Simulation summary

lithium tantalum oxide (Li3TaO4) (space group P2/c, monoclinic), neutral Li vacancy (site 6 of 6), 48-atom supercell by DFT-LDA -> net spin magnetic moment per cell 0.932 Bohr magnetons, max. atomic spin moment ms 0.122 Bohr magnetons
TlCO2H (space group Pnna), (001) surface, 8.7 Å film by r2SCAN+SOC -> electron affinity χ 3.26 eV
lanthanum gold antimonide (La2AuSb4) (space group P-4m2, tetragonal), Sn-on-Sb substitution (site 2 of 3), 25% Sn substitution by vdW-DF-C09 -> electronic density of states near the Fermi level (within about 0.4 eV) 0.541 states/eV per atom
cobalt selenide (CoSe2), (100)-oriented slab, ≈9 Å thick, Se → S substitution at the outermost Se sites by GGA-PBEsol -> electronic density of states near the Fermi level (within about 0.2 eV) 0.749 states/eV per atom
Y3Pt2AgIn3 (space group P-62m) by r²SCAN -> mean atomic volume 22.0 Å³ per atom
zinc-blende CdSe (space group F-43m, cubic), (110) slab, d_slab = 8.6 Å by r2SCAN+rVV10 -> E_vac − E_VBM 6.01 eV; vs expt.: CdSe (wurtzite, P63mc): ionisation energy = 6.62 eV ((110) face, photothreshold)
titanium vanadium nitride (Ti3V2N4) (space group C2/m, monoclinic), (001) slab, d_slab = 12.4 Å by HSE12s -> work function φ 3.95 eV
Sr-Ag-Zn compound SrAg9Zn3 (space group P-1, triclinic), neutral Ag vacancy (12-fold site), 26-atom supercell by GGA-PBEsol -> electronic density of states near the Fermi level (within about 0.4 eV) 0.345 states/eV per atom
Nb2Mo2S7Se (space group Pm, monoclinic), neutral S vacancy (site 1 of 7), 24-atom supercell by r2SCAN+D3(BJ) -> average outward movement of the atoms coordinating the defect site 0.069 Å, greatest distance moved by any host atom 0.214 Å
barium iron tantalum oxide (Ba3FeTa2O9) (space group P-3m1, trigonal) by GGA-PBEsol -> bulk modulus 156 GPa
Cd5Hg3Se4Te4 (space group Pm), Ag substituting for Hg (site 1 of 3), 1 in 6 by MACE-MPA-0 (machine-learned potential) -> substitution energy 0.11 eV
WMo3S4Se4 (space group Imm2, orthorhombic), Fe-on-Mo substitution (next to 3 S and 3 Se), on 1 of 6 sublattice sites by r2SCAN+rVV10 -> lattice parameter a 3.241 Å, unit cell dimension b 25.66 Å, lattice parameter c 5.607 Å, average distance from the dopant site to its 6 nearest neighbors 2.412 Å, ΔV_atom/V_atom -0.272 %
Hf2Se3Te (space group Pm, monoclinic), free-standing 2D crystal, 1-layer-thick film by r2SCAN+D3(BJ) -> E_vac − E_VBM 5.24 eV
Cu3Au-type TiPt3, (311) slab, d_slab = 4.7 Å by r2SCAN+SOC -> work function φ 4.88 eV; vs expt.: TiPt3 (Pm-3m): work function = 5.02 eV (single crystal, (111) face, ultraviolet photoelectron spectroscopy)
CdIn5Ga2As6Sb2 (space group P1, triclinic), close dopant pair by HSE -> theoretical electronic gap between occupied and empty levels 0.000 eV
CaLaAl2Si2 (space group P-3m1), Hf substituting for Ca, 1 in 4 by OFR2 -> electronic density of states near the Fermi level (within about 0.4 eV) 0.369 states/eV per atom